| Compound | Symmetry | System | Method | Remark | Result | lab value |
|---|---|---|---|---|---|---|
| TiAu | P-6m2 | SL with (m, n) = (1, 1) | PBE | - | D(E) averaged from about 0.4 eV below to about 0.4 eV above EF 1.126 states/eV per atom; electron spin polarization in an energy window around EF 1.40 %; maximum spin magnetic moment on a single atom 0.567 μB | TiAu (orthorhombic Pmma): ordered moment = 0.15 μB (for Ti, neutron diffraction) |
| TiTaMo | Imma | - | WC | - | D(E) averaged from about 0.4 eV below to about 0.4 eV above EF 0.785 states/eV per atom | - |
| Ag | Fm-3m | - | LDA | doubtful | D(E) averaged from about 0.4 eV below to about 0.4 eV above EF 0.275 states/eV per atom | - |
| W6ReMo | P2/m | SL with (m, n) = (2, 2) | PBEsol | - | D(E) averaged from about 0.4 eV below to about 0.4 eV above EF 0.606 states/eV per atom | - |
| ordered Mo0.5W0.5N | P-3m1 | SL with (m, n) = (1, 1) | PW91 | - | D(E) averaged from about 0.4 eV below to about 0.4 eV above EF 0.465 states/eV per atom | - |
| CsCl-type LiMg | - | - | vdW-DF | - | D(E) averaged from about 0.4 eV below to about 0.4 eV above EF 0.409 states/eV per atom; Voigt–Reuss–Hill shear modulus 18.20 GPa; Hill-averaged Young's modulus 44.03 GPa; elastic stiffness coefficient c11 35.37 GPa; elastic stiffness coefficient c12 20.23 GPa; elastic stiffness coefficient c44 32.28 GPa | - |
| ordered TaAs0.5P0.5 | Imm2 | - | PBE | - | D(E) averaged from about 0.4 eV below to about 0.4 eV above EF 0.206 states/eV per atom | - |
| K2TlInO2Se2 | Pmm2 | 1 + 1 superlattice | LAK | - | D(E) averaged from about 0.4 eV below to about 0.4 eV above EF 0.143 states/eV per atom | - |
| Mn2CoNiSi2 | P-6m2 | SL with (m, n) = (1, 1) | PBEsol | - | D(E) averaged from about 0.4 eV below to about 0.4 eV above EF 0.759 states/eV per atom; electron spin polarization in an energy window around EF -19.71 %; maximum spin magnetic moment on a single atom 2.065 μB | - |
| PdPtGeSi | Pm | SL with (m, n) = (2, 2) | PBE | - | D(E) averaged from about 0.4 eV below to about 0.4 eV above EF 0.268 states/eV per atom | - |
| VMoSSeTe2 | P3m1 | 2 + 2 superlattice | PBE | - | D(E) averaged from about 0.4 eV below to about 0.4 eV above EF 0.316 states/eV per atom; electron spin polarization in an energy window around EF -26.50 %; maximum spin magnetic moment on a single atom 1.038 μB | - |
| Cu2Co2N | P4/mmm | - | PBE | - | D(E) averaged from about 0.4 eV below to about 0.4 eV above EF 0.965 states/eV per atom; electron spin polarization in an energy window around EF -77.12 %; maximum spin magnetic moment on a single atom 1.709 μB | - |
| FeW | P4/nmm | SL with (m, n) = (2, 2) | PBEsol | not the ground state | D(E) averaged from about 0.4 eV below to about 0.4 eV above EF 0.971 states/eV per atom; electron spin polarization in an energy window around EF -7.41 %; maximum spin magnetic moment on a single atom 1.734 μB; intraband plasma frequency ωp (isotropic average) 4.750 eV; ab-plane unscreened plasma frequency 4.741 eV; ħω_p,c 4.769 eV | - |
| ordered Ta2Mo0.5W0.5Co | P4/mmm | SL with (m, n) = (1, 1) | LDA | - | D(E) averaged from about 0.4 eV below to about 0.4 eV above EF 0.808 states/eV per atom; electron spin polarization in an energy window around EF 12.99 %; maximum spin magnetic moment on a single atom 0.830 μB | - |
| NbMo3 | R-3m | - | rSCAN | - | D(E) averaged from about 0.4 eV below to about 0.4 eV above EF 0.492 states/eV per atom | - |
| SnPbGe2P2As2 | Cm | SL with (m, n) = (2, 2) | revPBE+D3(BJ) | - | D(E) averaged from about 0.4 eV below to about 0.4 eV above EF 0.338 states/eV per atom | - |
| LaPtSi | I41md | - | PBE | - | D(E) averaged from about 0.4 eV below to about 0.4 eV above EF 0.674 states/eV per atom | - |
| ordered Ba0.5Sr0.5Al4 | P4/mmm | SL with (m, n) = (1, 1) | AM05 | - | D(E) averaged from about 0.4 eV below to about 0.4 eV above EF 0.278 states/eV per atom | - |
| MoVTeSSe2 | P3m1 | SL with (m, n) = (1, 1) | LDA | - | D(E) averaged from about 0.4 eV below to about 0.4 eV above EF 0.404 states/eV per atom; electron spin polarization in an energy window around EF -14.05 %; maximum spin magnetic moment on a single atom 0.581 μB | - |
| PtSTe | P3m1 | - | LDA | - | D(E) averaged from about 0.4 eV below to about 0.4 eV above EF 0.286 states/eV per atom | - |
| TiWSeS | P3m1 | - | r2SCAN | - | D(E) averaged from about 0.4 eV below to about 0.4 eV above EF 0.671 states/eV per atom | - |
| Sr2CuO2Te | P4/mmm | - | WC | - | D(E) averaged from about 0.4 eV below to about 0.4 eV above EF 0.271 states/eV per atom | - |
| Cu2CoSn | Cmcm | - | PBEsol | - | D(E) averaged from about 0.4 eV below to about 0.4 eV above EF 0.720 states/eV per atom | - |
| Ti2CoCu | P4/nmm | - | MS2 | - | D(E) averaged from about 0.4 eV below to about 0.4 eV above EF 0.714 states/eV per atom; electron spin polarization in an energy window around EF -9.84 %; maximum spin magnetic moment on a single atom 1.528 μB | - |
| orthorhombic platinum silicide | - | - | PBE | - | D(E) averaged from about 0.4 eV below to about 0.4 eV above EF 0.235 states/eV per atom | - |
| C15 ZrFe2 | Fd-3m | - | PBEsol | - | D(E) averaged from about 0.4 eV below to about 0.4 eV above EF 0.963 states/eV per atom; electron spin polarization in an energy window around EF -15.49 %; maximum spin magnetic moment on a single atom 1.710 μB | ordered moment = 1.56 μB (MgCu2 type, for Fe) |
| Ni3SeS | R3 | SL with (m, n) = (1, 1) | PBE | - | D(E) averaged from about 0.4 eV below to about 0.4 eV above EF 0.479 states/eV per atom | - |
| α-titanium | - | - | PBEsol | doubtful: the average over energy may be far from the value at the Fermi level itself, and can even change the other way | D(E) averaged from about 0.4 eV below to about 0.4 eV above EF 1.205 states/eV per atom | - |
| Ag4CoCuSn2 | Pm | SL with (m, n) = (1, 1) | r2SCAN | - | D(E) averaged from about 0.4 eV below to about 0.4 eV above EF 0.358 states/eV per atom; electron spin polarization in an energy window around EF -17.40 %; maximum spin magnetic moment on a single atom 1.534 μB | - |
| Pt2NiPdGe4 | Pm | SL with (m, n) = (1, 1) | LDA (VWN) | - | D(E) averaged from about 0.4 eV below to about 0.4 eV above EF 0.326 states/eV per atom | - |
| CaZrIr4 | F-43m | SL with (m, n) = (1, 1) | optB88-vdW | - | D(E) averaged from about 0.4 eV below to about 0.4 eV above EF 0.664 states/eV per atom | - |
| 1T-TiSeS | P3m1 | SL with (m, n) = (1, 1) | LDA | doubtful | D(E) averaged from about 0.4 eV below to about 0.4 eV above EF 0.282 states/eV per atom | - |